Simulation summary

The (11-20) surface of Zr4C3N (R-3m) (film thickness 5.0 Å) was studied in DFT-PBE, where its electronic density of states near the Fermi level (within about 0.2 eV) equals 0.495 states/eV per atom.
Within vdW-DF2, the (11-20) surface of HfAuGa (P-6m2) (film thickness 8.9 Å) is found to have a theoretical bandgap of 0.0 eV.
Within DFT-PBE, a neutral antimony-site vacancy (VSb) (site 1 of 2) in ordered GaP0.5Sb0.5 (R3m) (32-atom cell, chemical potentials of the pure elements) (remark: doubtful) is found to have a formation energy of 2.1 eV.
A bromine dopant on a sulfur site (BrS) in MgCdSSe (R3m) (substituted fraction x = 1/7) was studied in DFT-PBEsol, where its lattice constant a equals 4.218 Å, its unit cell dimension c equals 20.37 Å, its average nearest-neighbor distance at the 4-coordinate dopant site equals 2.823 Å and its change in cell volume per atom equals 3.107 %.
Within optB88-vdW, an antimony dopant on a tungsten site (SbW) in TaWSSe3 (P3m1) (substituted fraction x = 1/4) (remark: doubtful: it includes the strain energy of another functional's geometry) is found to have a substitution energy E_sub of 3.5 eV.
Within DFT-PBE, the (100) surface of low cristobalite (silicon dioxide) (film thickness 5.1 Å) is found to have a surface energy σ of 0.6 J m-2. In the lab, SiO2 (amorphous) shows a mean surface energy of 0.27 J/m² (surface enthalpy).
Within DFT-PBE, a (110) thin film of TiO2 (titania) (thickness t ≈ 13 Å) is found to have an EA of 5.2 eV.
A neutral selenium-site vacancy (VSe) (site 2 of 5) in ordered GaSe0.625S0.375 (Cm) (32-site supercell) was studied in PBE+D3(BJ), where its theoretical largest gap near EF equals 0.342 eV and its theoretical HOMO-LUMO gap equals 0.342 eV.
Within optB88-vdW, GaAsP2 (Cm) is found to have a direction-averaged hole mass mh (harmonic mean) of 0.286 m0.
Within DFT-PBE, WN2 (tungsten dinitride) (P6_3/mmc) is found to have a lattice constant a of 2.932 Å, a unit cell dimension c of 7.793 Å, a mass density of 12.12 g/cm³, an average nearest-neighbor distance of 1.638 Å and a minimum nearest-neighbour distance of 1.406 Å. When WN2 (hexagonal) is measured, the density is 7700 kg/m³.
Within PET-OMat-S (machine-learned potential), NbMoPd2Si2 (Pmn21) is found to have a wavenumber of the lowest-lying optical phonon at the Brillouin zone centre (negative if imaginary) of 104.9 cm⁻¹.
Within hybrid DFT (HSE06), a neutral molybdenum-site vacancy (VMo) in ordered W0.5Mo0.5S2 (P-6m2) (biaxially strained by +2% in the (0001) plane, cell of 24 atoms) (remark: doubtful: the moment doesn't fit the electron count, so bands are partly filled on this k-mesh) is found to have a theoretical HOMO-LUMO gap of 0.000 eV, a total spin moment per cell of 1.5 μ_B and a largest atomic spin magnetic moment of 0.148 μ_B.
Within DFT-PBEsol, Cs2MgZnF6 (Fm-3m) is found to have a bulk modulus B of 74 GPa.
Within DFT-PBE, the (010) surface of NiFe (Cmmm) (film thickness 21.5 Å) is found to have an electronic density of states near the Fermi level (within about 0.2 eV) of 0.812 states/eV per atom, a near-EF spin polarization of -64.01 % and a largest atomic spin magnetic moment of 2.941 μ_B.
Within DFT-PBEsol, MgCdInGa3O8 (R3m) is found to have a mass density of 6.028 g/cm³, an average nearest-neighbor distance of 2.023 Å, a lattice constant a of 6.057 Å, a unit cell dimension c of 15.31 Å, a mean bond length at the Mg site for 4-fold coordination of 2.038 Å and a mean bond length at the Cd site for 4-fold coordination of 2.128 Å.
Within rev-vdW-DF2, a 2D slab of orthorhombic germanium monosulfide (Pnma) (2-layer) is found to have an energy of cleavage of 0.5 J m-2.
The (11-20) surface of WSiC2 (R3m) (film thickness 4.7 Å) was studied in PET-OMat-S (machine-learned potential), where its surface energy σ equals 2.0 J m-2.
The (110) surface of NaLaO2 (sodium lanthanum oxide) (I4_1/amd) (film thickness 10.2 Å) was studied in PBE+rVV10L, where its theoretical Eg (direct) equals 1.843 eV.
Within optB88-vdW, the (110) surface of LiGaS2 (lithium gallium sulfide) (I-42d) (film thickness 6.0 Å) is found to have an EA of 3.5 eV.
iridarsenite (IrAs2) (P21/c) was studied in DFT-PBEsol, where its cell volume per atom equals 17 Å^3/atom. In the lab, it shows a volume of 17.34 Å³/atom (diffraction).
Within DFT-PBEsol, the (110) surface of AuLiGa (F-43m) (film thickness 10.6 Å) is found to have an electronic density of states near the Fermi level (within about 0.2 eV) of 0.442 states/eV per atom.
In (I4/mmm) was studied in DFT-PBE, where its cell volume per atom equals 27 Å^3/atom. Measurements on it find a volume of 26.14 Å³/atom (diffraction).
A neutral sulfur-on-cobalt antisite defect (SCo) in costibite (cobalt antimony sulfide) (24-site supercell) was studied in DFT-PBE, where its electronic density of states near the Fermi level (within about 0.4 eV) equals 0.295 states/eV per atom.
Within DFT (r2SCAN), Pt substituting for Ru in RuNiSi4 (P4/mmm) (1 in 4) is found to have an electronic density of states near the Fermi level (within about 0.4 eV) of 0.267 states/eV per atom.